{"compound": "ScN", "space_group": "P-6m2, No. 187", "lab value": "ScN (Fm-3m): volume 11.46 Å³/atom (diffraction)", "method": "OFR2", "cell volume per atom [Å3/atom]": 11.6}
{"compound": "AgAlTe2", "space_group": "I-42d, No. 122", "system": "under 2 GPa", "lab value": "AgAlTe2 (I-42d) at ambient pressure: volume 29.31 Å³/atom (diffraction)", "method": "DFT-r2SCAN", "cell volume per atom [Å3/atom]": 29.5}
{"compound": "La4S2TeSeH4", "space_group": "C2/m, No. 12", "method": "PET-OMat-S (machine-learned potential)", "cell volume per atom [Å3/atom]": 19.7}
{"compound": "Ti2NiAu", "space_group": "P4mm, No. 99", "method": "DFT-r2SCAN", "cell volume per atom [Å3/atom]": 15.1}
{"compound": "Sc2O2S", "space_group": "P-3m1, No. 164", "lab value": "Sc2O2S (P63/mmc): volume 13.43 Å³/atom (diffraction)", "method": "DFT-r2SCAN", "cell volume per atom [Å3/atom]": 13.6}
{"compound": "rock-salt CaSe", "system": "uniaxial strain ∥ [111]: +1.5%", "method": "optB88-vdW", "cell volume per atom [Å3/atom]": 26.5}
{"compound": "NaLiTa2S4", "space_group": "P-3m1, No. 164", "system": "(0001) biaxial strain, ε = -1%", "method": "DFT-PBEsol", "cell volume per atom [Å3/atom]": 16.1}
{"compound": "reidite (ZrSiO4)", "space_group": "I41/a, No. 88", "system": "under 10 GPa", "lab value": "ZrSiO4 (I41/a) at ambient pressure: volume 9.81 Å³/atom (diffraction)", "method": "rigid-ion Morse (force field)", "cell volume per atom [Å3/atom]": 9.6}
{"compound": "BaScF5", "space_group": "P4/mmm", "method": "DFT-PBEsol", "cell volume per atom [Å3/atom]": 12.7}
{"compound": "Si2GeSn", "space_group": "Fmm2", "method": "optB88-vdW", "cell volume per atom [Å3/atom]": 26.3}
{"compound": "KRb3Pt2H4", "space_group": "P-4m2, No. 115", "method": "DFT (LDA)", "cell volume per atom [Å3/atom]": 23.3}
{"compound": "VMoNbS6", "space_group": "Cm, No. 8", "system": "(001) biaxial strain, ε = +1%", "method": "rVV10", "cell volume per atom [Å3/atom]": 18.9}
{"compound": "Si7Ge9", "space_group": "P3m1", "method": "GFN1-xTB (tight binding)", "cell volume per atom [Å3/atom]": 23.3}
{"compound": "MgHfAsP", "space_group": "P2/m, No. 10", "method": "DFT-r2SCAN", "cell volume per atom [Å3/atom]": 19.6}
{"compound": "SrCuH3", "space_group": "Cmc21, No. 36", "system": "under 5 GPa", "method": "PET-OMAD-S (machine-learned potential)", "cell volume per atom [Å3/atom]": 10.8}
{"compound": "CdZnGe2Bi4", "space_group": "I-4, No. 82", "method": "optB88-vdW", "cell volume per atom [Å3/atom]": 35.3}
{"compound": "NbMo2Se2Te4", "space_group": "P3m1", "system": "at 4.5 GPa", "method": "rVV10", "cell volume per atom [Å3/atom]": 23.7}
{"compound": "Cs2AgRhF6", "space_group": "Fm-3m, No. 225", "method": "BLYP", "cell volume per atom [Å3/atom]": 19.0}
{"compound": "BaMgCu2P2", "space_group": "P-3m1, No. 164", "system": "(11-20) biaxial strain, ε = -1%", "method": "BEEF-vdW", "cell volume per atom [Å3/atom]": 18.9}
{"compound": "RbNaCdTe2", "space_group": "I-4m2, No. 119", "method": "r2SCAN+D3(BJ)", "cell volume per atom [Å3/atom]": 34.0}
{"compound": "Cs4TlI4Cl", "space_group": "I4", "method": "DFT (LDA)", "cell volume per atom [Å3/atom]": 47.7}
{"compound": "Pt6Ge2S", "space_group": "P-62m, No. 189", "method": "DFT-r2SCAN", "cell volume per atom [Å3/atom]": 15.7}
{"compound": "VTe2", "space_group": "P-3m1", "lab value": "VTe2 (C2/m): volume 24.47 Å³/atom (diffraction)", "method": "DFT (LDA)", "remark": "doubtful", "cell volume per atom [Å3/atom]": 22.9}
{"compound": "BSi2As", "space_group": "I-42d", "system": "+0.75% biaxial strain in the (001) plane", "method": "r2SCAN+D3(BJ)", "cell volume per atom [Å3/atom]": 16.2}
{"compound": "HfTaNi4Si4", "space_group": "Cmmm, No. 65", "system": "under 15 GPa", "method": "DFT-HSE06", "cell volume per atom [Å3/atom]": 12.1}
{"compound": "RuRh4Ga5", "space_group": "P4/mmm, No. 123", "method": "DFT-HSE06", "cell volume per atom [Å3/atom]": 13.4}
{"compound": "Cs6OTe2", "space_group": "P-3m1, No. 164", "method": "r2SCAN+D3(BJ)-ATM", "cell volume per atom [Å3/atom]": 42.0}
{"compound": "SrMgLa2", "space_group": "Fm-3m, No. 225", "method": "DFT-PBEsol", "cell volume per atom [Å3/atom]": 34.7}
{"compound": "MgCd2SSe2", "space_group": "P3m1", "method": "PET-OMat-S (machine-learned potential)", "cell volume per atom [Å3/atom]": 21.8}
{"compound": "rock-salt BaO", "system": "(110) biaxial strain, ε = +0.5%", "method": "rigid-ion Morse (force field)", "cell volume per atom [Å3/atom]": 20.9}
{"compound": "ZrNbMoPd", "space_group": "F-43m, No. 216", "method": "MACE-MPA-0 (machine-learned potential)", "cell volume per atom [Å3/atom]": 17.6}
{"compound": "Hf6ZrTiRh4", "space_group": "I4mm, No. 107", "method": "DFT-PBEsol", "cell volume per atom [Å3/atom]": 17.8}